Computed values

Q: What does PBE give for RbBF4 (rubidium tetrafluoroborate) (F-43m, no. 216)?
A: The volume is 18.2 Å³/atom.
Experimentally, RbBF4 (Pnma) has a volume of 15.61 Å³/atom (diffraction).